## NaCd2AlTe4 [I-42m]
AM05 results
formation enthalpy: -0.47 eV/atom

## Nb1 Re1 S8 Ta1 Zr1 [Cm]
MS0 results
remark: doubtful: it includes the strain energy of another functional's geometry
formation enthalpy: -0.98 eV/atom

## Hf1 Se6 Ti2 [C2/m], biaxially strained by -1.6% in the (001) plane
MACE-MPA-0 (machine-learned potential) results
strain-induced change in total energy: 2.846 meV/atom
mean in-plane stress σ∥ (positive = tensile): -1.170 GPa

## Co5 Mo3 [P4/mmm]
BEEF-vdW results
net magnetization: 0.43 μB per atom

## N3 Nb1 Sr3 [Cmcm]
TASK results
remark: doubtful
direction-averaged hole mass mh (harmonic mean): 1.531 mₑ

## B1 Pt4 U1 [P6/mmm]
HSEsol results
average DOS within approximately ±0.4 eV of the Fermi level: 0.302 states/eV per atom
spin polarization near the Fermi level: 6.67 %
largest on-site spin moment: 2.043 Bohr magnetons

## Ta2Mn4GeSi [P4/mmm]
DFT-r2SCAN results
remark: doubtful: it relaxed to a cell whose proportions differ from the given one's by over 8%
average DOS within approximately ±0.2 eV of the Fermi level: 0.593 states/eV per atom
spin polarization near the Fermi level: 3.66 %
isotropic shear modulus μ (Hill approximation): 68.21 GPa
Hill Young's modulus EH: 144.4 GPa
elastic modulus C11: 123.1 GPa
elastic modulus C12: -13.39 GPa

## Al1 Lu1 Se4 Zn1 [I-4], 4 GPa
DFT-r2SCAN results
strong-absorption onset (α = 10 μm⁻¹): 3.001 eV
reflectivity at 589 nm: 26.99 %
589 nm refractive index: 3.162
extinction coefficient k at 589 nm: 0.000
193 nm refractive index: 2.196
extinction coefficient k at 193 nm: 2.262

## ScP [P-6m2]
DFT-HSE06 results
average DOS within approximately ±0.2 eV of the Fermi level: 0.052 states/eV per atom

## Cl1 F3 H2 Li6 [Cm]
DFT-HSE06 results
calculated Eg: 5.41 eV

## 9R-BaSiO3, biaxially strained by +0.75% in the (0001) plane
SCAN results
CBM effective mass: 0.41 mₑ

## Cd6 Hg1 Se5 Te2 [R3m]
PET-MAD-S 1.6 (machine-learned potential) results
isotropic shear modulus μ (Hill approximation): 14.96 GPa
Hill Young's modulus EH: 40.33 GPa
elastic modulus C11: 68.43 GPa
elastic modulus C12: 33.83 GPa
elastic modulus C13: 30.18 GPa
elastic modulus C33: 72.67 GPa

## P1 Sb1 Si1 Zn1 [Cc]
DFT-PBEsol results
remark: doubtful
mean clamped-ion dielectric constant: 14.43
static refractive index n(0) averaged over directions: 3.798

## Hg1 Pb1 Te4 Zn2 [P3m1]
DFT-PBEsol results
formation enthalpy: -0.22 eV/atom

## F2 H1 K1 [P6_3/mmc]
DFT-r2SCAN results
calculated Eg: 7.39 eV

## body-centered cubic Sn
CHGNet 0.3.0 (machine-learned potential) results
volume per atom: 27.8 A^3/atom
measured: Sn (I41/amd): volume = 27.06 Å³/atom (298 K, diffraction)